Simulation summary

AgMg5 in I4/mcm, No. 140 by PET-OMat-S (machine-learned potential) → atomic volume 23 Å3/atom
Xe in Fm-3m, No. 225 by rVV10 → bulk modulus K 6 GPa; vs lab value: Xe (fcc, Fm-3m): bulk modulus = 3.6 GPa
RhNi2Cu2Al5 in P4mm, -1% biaxial strain in the (001) plane by r²SCAN → DOS within ~0.2 eV of EF 0.319 states/eV per atom, avg. in-plane stress (+ = tension) -1.919 GPa
Hf3ZrC2 in R-3m, No. 166 by AM05 → DOS within ~0.4 eV of EF 0.536 states/eV per atom
Ag2TeS in Cmc2_1, No. 36 by HSEsol → theoretical Eg 0.0 eV
Pt5PdCo6 in Immm, +1.6% biaxial strain in the (001) plane by PET-OMat-S (machine-learned potential) → atomic volume 14 Å3/atom
Cu5RuAl6 in Cmmm by PET-OMat-S (machine-learned potential) → atomic volume 13 Å3/atom
FeSi-type RuSi in P2_13, No. 198, +1.5% biaxial strain in the (111) plane, other dimensions held by WC → theoretical minimum vertical band gap 0.304 eV; vs lab value: unstrained RuSi (P213): band gap = 0.31 eV (activated resistivity)
MgHg3S4 in R3m, No. 160, +1.6% biaxial strain in the (0001) plane by MS0 → strain energy Es 3.942 meV per atom, avg. in-plane stress (+ = tension) 1.610 GPa
Ca2CoPt3 in R-3m by revTPSS (remark: not the ground state) → DOS within ~0.2 eV of EF 0.579 states/eV per atom, spin polarisation of the electronic states near the Fermi level 3.59 %, max. atomic spin moment ms 1.687 μ_B
Ti5Ni3 in Im-3m, No. 229 by HSE → enthalpy of formation -0.1 eV per atom
CuAl2PSe2 in I-4m2 by HSE12 → theoretical minimum vertical band gap 2.445 eV
Y4Ir3Au in P4/mmm, No. 123, +3% uniaxial strain along [100] by GGA-PBEsol → DOS within ~0.2 eV of EF 0.467 states/eV per atom, strain energy Es 2.449 meV per atom, uniaxial stress σ (positive in tension) 1.362 GPa
Sc2TiZnN in P4/mmm by PET-OMat-S (machine-learned potential) → bulk modulus K 118 GPa
NbNO2F6 in C2/m, No. 12, at 1 GPa by r2SCAN+D3(BJ) → density 3.333 g/cm^3, d_min(F–first shell) 1.895 angstrom
CaLaNi2Pb2 in P-3m1, No. 164 by PBEsol+DMFT → theoretical Eg 0.0 eV
B5H9 in I4mm by r2SCAN+D3(BJ) → average electron effective mass 1.05 m0
SiGe in Cm, No. 8 by GGA-PBEsol → atomic volume 23 Å3/atom
CuVF6 in R-3, No. 148 by r²SCAN → bulk modulus K 36 GPa
YLu2TaO7 in Cmcm, No. 63 by GGA-PBEsol → atomic volume 13 Å3/atom
CaFe2Si2 in I4/mmm, No. 139, at 2 GPa by PBEsol+DMFT → theoretical Eg 0.0 eV
La4TiAsTe2 in P2/m, No. 10 by HSE (remark: doubtful: it includes the strain energy of another functional's geometry) → enthalpy of formation -1.1 eV per atom
Mn4FePtPd4 in P4mm, No. 99 by MACE-MPA-0 (machine-learned potential) (remark: not the ground state; doubtful: it relaxed to a cell whose proportions differ from the given one's by over 8%) → elastic modulus C44 89.25 GPa, Voigt-Reuss-Hill Poisson ratio ν_VRH 0.386, isotropic aggregate VP 4.300 km/s, polycrystalline transverse sound velocity 1.851 km/s, ΘD (elastic) 252.8 K
BaZrPbO5 in C2/c, No. 15 by r²SCAN → atomic volume 17 Å3/atom